Formula  Space group  Method  Bulk modulus [GPa]  expt.
antiperovskite Ca3PbO  Pm-3m  r2SCAN  58  -
Ir2Au4Be3  I4/mmm  r2SCAN  183  -
CaFe₁₅InSi₁₅O₄₈  P1  r2SCAN+U  89  -
Pd₂IrTe₃  Pnma  r2SCAN  114  -
NaBiS₂  P4₁2₁2  r2SCAN+rVV10  34  -
K₂Ge₂O₅  P2₁/c  r2SCAN  36  -
Cu3Nb2O8  P-1  r2SCAN  118  -
Li₃Ti₅Ir₃Pt₂Sn₅  I4̄m2  r2SCAN+rVV10  158  -
BaYCuTe3  Cmcm  r2SCAN+rVV10  42  -
Lu₂SCl₄  Pnna  r2SCAN  11  -
L21 Ru₂MnGe  -  r2SCAN  237  -
Ca₂BeZn₃P₄  P3̄m1  r2SCAN  77  -
Sr2Ca4Zn2As2Se5  R-3m  r2SCAN+rVV10  56  -
KNa₁₁BiNb₃O₁₆  P1  r2SCAN  65  -
Gd₃InS₆  Pnnm  r2SCAN  83  -
YZrNi₂  Pmn2₁  r2SCAN  109  -
Mo₅Os₄Ir₁₅  P3̄m1  r2SCAN  376  -
CsAgTe  P2₁3  r2SCAN  24  -
Lu2Mo3O12  Pbcn  r2SCAN  31  -
Na3VO4  I-42m  r2SCAN+U  53  -
PdCu₃  P6₃/mmc  r2SCAN  169  -
MnGaGe  P4/nmm  r2SCAN  76  -
YB₂C₂  Pbam  r2SCAN  188  YB2C2 (P4/mbm): bulk modulus = 116 GPa (polycrystal)
Cu₂HgO₄  I4₁/a  r2SCAN+U+rVV10  149  -
Ba2TaSbO6  R3  r2SCAN  59  -
InPO₄  Imma  r2SCAN  100  InPO4 (Cmcm): bulk modulus = 97 GPa (powder, synchrotron XRD in a diamond anvil cell)
B₂AsP  Pca2₁  r2SCAN+rVV10  158  -
Ca₂TiGeO₆  P2₁/c  r2SCAN  199  -
ReB₃  R3̄m  r2SCAN  288  -
K₄W₃O₁₀  I4/mmm  r2SCAN  134  -
PdO₂  Pnma  r2SCAN+rVV10  109  -
MoCoB₄  Pmma  r2SCAN  268  -